First-principles data

Task: estimate the r2SCAN meta-GGA result for tetragonal Ni₂PdGa₃ intermetallic [P4/mmm, tetragonal].
Answer: reflectance at a wavelength of 450 nm 44 %, reflectance at a wavelength of 550 nm 44 %, reflectance at a wavelength of 633 nm 39 % and reflectance at a wavelength of 650 nm 39 %

Task: estimate the r2SCAN meta-GGA result for beta-ThAs₂.
Answer: wavelength of the reflectance dip 530 nm and reflectivity at the bottom of the spectral dip 32 %

Task: estimate the r²SCAN+rVV10 result for C9H9CuIN3 [P-1].
Answer: elastic constant C45 0.1 GPa, elastic constant C46 -1.4 GPa and elastic constant C56 0.9 GPa

Q: What does r2SCAN meta-GGA give for the 193Ir Mössbauer spectrum of Ir5Zn [P4/mmm]?
A: The mean isomer shift δ with respect to metallic iridium is -0.03 mm/s.

Q: What does r2SCAN meta-GGA give for rhombohedral vanadium manganese cobalt germanide VMn₄Co₁₀Ge₅ [R3̄m, rhombohedral]?
A: The cell volume per atom is 11.6 A^3/atom.

Q: What does r²SCAN+rVV10 give for trigonal Ca₃Se₂S [P3̄m1, trigonal]?
A: The heat of formation is -2.38 eV atom⁻¹.

Task: estimate the r²SCAN+U+rVV10 result for monoclinic magnesium chromium bromide Mg₃CrBr₈ [C2/m, monoclinic].
Answer: mn* at 15° to the bc-plane normal 2.6 m_0, me* along b 4.9 m_0 and electron effective mass at 15° from the c axis 5.5 m_0

Task: estimate the HSE06 hybrid DFT result for orthorhombic-I ZrO₂ [Pbca, orthorhombic].
Answer: calculated min. direct gap 5.52 eV and calculated band gap with SOC 5.38 eV
Experimentally, ZrO2 (P21/c) has a band gap of 5.3 eV. Experimentally, ZrO2 (monoclinic, P21/c) has a smallest direct gap of 5.3 eV (electron energy loss spectroscopy).

Q: What does r2SCAN meta-GGA give for trigonal RhCu₂ intermetallic [P3̄m1, trigonal]?
A: The elastic constant C11 is 343 GPa, the elastic constant C12 is 141 GPa, the elastic constant C13 is 121 GPa, the elastic constant C33 is 324 GPa, the elastic constant C44 is 65.2 GPa and the elastic constant C14 is -30.9 GPa.

Q: What does r2SCAN meta-GGA give for tetragonal Sc₃NbRu₄ intermetallic [I4/mmm, tetragonal]?
A: The average interband ε₂ between 800 and 2500 nm is 16.

Q: What does r2SCAN meta-GGA give for orthorhombic FeZn intermetallic [Pmma, orthorhombic]?
A: The volume-normalized absorption cross section of a small nanosphere in water (400–700 nm) is 14 μm²/μm³ and the volume-normalized absorption cross section of a small nanosphere in water (700–1350 nm) is 5.5 μm²/μm³.

Task: estimate the r2SCAN meta-GGA result for orthorhombic La₃Pd₂Pt intermetallic [Cmmm, orthorhombic].
Answer: calculated E_gap 0.00 eV

Task: estimate the r2SCAN meta-GGA result for tetragonal Ca₃YIn₁₂ intermetallic [P4/mmm, tetragonal].
Answer: cell volume per atom 25.3 A^3/atom

Q: What does r2SCAN meta-GGA give for Cs3KAu2O [Immm]?
A: The cell volume per atom is 39.4 A^3/atom.

Task: estimate the r²SCAN+SOC result for Mn3Ni2Si [Fd-3m].
Answer: spin-only saturation magnetization μ₀M_s 0.64 T

Q: What does r²SCAN+rVV10 shifted to the HSE06 gap give for triclinic C₁₄H₁₇F₂NO₄ [P1̄, triclinic]?
A: The principal refractive index at 589 nm (52° from b) is 1.59, the refractive index (589 nm, 41° from c) is 1.62 and the principal refractive index at 589 nm (38° from b) is 1.73.

Q: What does r2SCAN meta-GGA give for monoclinic RbBa₂P₅O₁₅ [Pc, monoclinic]?
A: The E_hull is 5 meV atom⁻¹, the cohesive energy is 5.47 eV atom⁻¹ and the crystal density is 3.60 g/cm³.

Q: What does r²SCAN+rVV10 shifted to the HSE06 gap give for K3NaCe3S8 [R-3m]?
A: The no(589 nm) is 3.05 and the refractive index for 589 nm light polarised parallel to the c-axis is 2.39.

Task: estimate the r²SCAN+rVV10 result for monoclinic cesium palladium protactinium selenide CsPdPaSe₃ [P2₁/m, monoclinic].
Answer: mean energy of the filled protactinium 5f states measured from the Fermi level -2.14 eV, Se 4p electron count per atom (filled states) 4.5 and mean energy of the filled selenium 4p states measured from the Fermi level -3.54 eV

Q: What does r2SCAN meta-GGA give for CaLa3Ni8 [R3m]?
A: The N(EF) is 0.59 per eV per atom.

Task: estimate the r²SCAN+U result for orthorhombic bismuth chromium oxide BiCrO₄ [Fddd, orthorhombic].
Answer: unsigned quadrupole coupling constant (QCC) of Cr 33.3 MHz, highest zero-field quadrupole resonance frequency of the Cr nuclei 17.6 MHz, EFG tensor eigenvalue Vzz for O -4.34 ×10²¹ V/m², oxygen electric field gradient (EFG) asymmetry parameter 0.94, unsigned quadrupole coupling constant (QCC) of O 2.68 MHz and highest zero-field quadrupole resonance frequency of the O nuclei 0.717 MHz

Q: What does r²SCAN+U give for CsCdMoF6 [Imma]?
A: The EFG tensor eigenvalue Vzz for Cs is -0.034 ×10²¹ V/m², the cesium electric field gradient (EFG) asymmetry parameter is 0.59, the unsigned quadrupole coupling constant (QCC) of Cs is 0.0028 MHz, the highest zero-field quadrupole resonance frequency of the Cs nuclei is 0.0006 MHz, the EFG tensor eigenvalue Vzz for Cd is -6.65 ×10²¹ V/m² and the cadmium electric field gradient (EFG) asymmetry parameter is 0.99.

Q: What does r2SCAN meta-GGA give for tetragonal Sc₅Ni₄Ru intermetallic [P4/mmm, tetragonal]?
A: The wavelength of the reflectance dip is 540 nm and the reflectivity at the bottom of the spectral dip is 35 %.

Q: What does r²SCAN+rVV10 give for HgSnCl2 [R-3m]?
A: The cell volume per atom is 32.5 A^3/atom.

Task: estimate the r²SCAN+rVV10 result for rhombohedral ordered InSe₀.₅S₀.₅ [R3m, rhombohedral].
Answer: bulk modulus divided by modulus of rigidity 1.95, longitudinal acoustic velocity 3.30 km/s, transverse acoustic velocity 1.82 km/s, average speed of sound 2.03 km/s, Debye characteristic temperature 208 K and κ_min 0.45 W m-1 K-1

Q: What does r²SCAN shifted to the HSE06 gap give for monoclinic lithium gallium iridium oxide Li₄GaIrO₆ [C2, monoclinic]?
A: The static refractive index n(0) is 2.95, the high-frequency relative permittivity is 8.72, the birefringence in the long-wavelength limit is 1.474, the birefringence Δn at 589 nm is 2.382, the direct-transition absorption onset at α = 1 × 10⁴ cm⁻¹ is 1.44 eV and the calculated absorption onset energy minus bandgap is 0.03 eV.

Q: What does r²SCAN+U shifted to the HSE06 gap give for monoclinic K₂CoP₄O₁₂ [Cc, monoclinic]?
A: The direct-transition absorption onset at α = 1 × 10⁴ cm⁻¹ is 6.24 eV, the calculated absorption onset energy minus bandgap is 1.24 eV, the direct-transition absorption onset at α = 10 × 10⁴ cm⁻¹ is 7.83 eV, the coefficient of direct absorption for 589 nm light is 0.00 per μm and the ideal solar cell efficiency η (thickness L = 0.5 μm, direct absorption) is 0.0 %.

Task: estimate the r2SCAN meta-GGA result for tetragonal lithium barium tin sulfide Li₂BaSnS₄ [I4̄2m, tetragonal].
Answer: in-plane (ab) hole effective mass 0.92 m_0 and m*h,∥c 1.8 m_0

Q: What does r²SCAN+rVV10 give for 3R-NbS₂?
A: The magnetic moment is 0.00 Bohr magnetons per atom.

Task: estimate the r2SCAN meta-GGA result for Y2RuRhZn [Imm2].
Answer: mean atoms-in-molecules (AIM) charge on Y 1.59 e, mean atoms-in-molecules (AIM) charge on Ru -1.49 e, mean atoms-in-molecules (AIM) charge on Rh -1.51 e and mean atoms-in-molecules (AIM) charge on Zn -0.19 e

Task: estimate the r2SCAN meta-GGA result for cubic Cu₆TiGeSe₈ [F4̄3m, cubic].
Answer: reflectance at a wavelength of 450 nm 42 %, reflectance at a wavelength of 550 nm 35 %, reflectance at a wavelength of 633 nm 28 % and reflectance at a wavelength of 650 nm 27 %

Q: What does r2SCAN meta-GGA give for trigonal lithium barium protactinium oxide Li₂Ba₃PaO₆ [P3̄m1, trigonal]?
A: The mean atoms-in-molecules (AIM) charge on Li is 0.87 e, the mean atoms-in-molecules (AIM) charge on Ba is 1.38 e, the mean atoms-in-molecules (AIM) charge on Pa is 2.80 e and the mean atoms-in-molecules (AIM) charge on O is -1.44 e.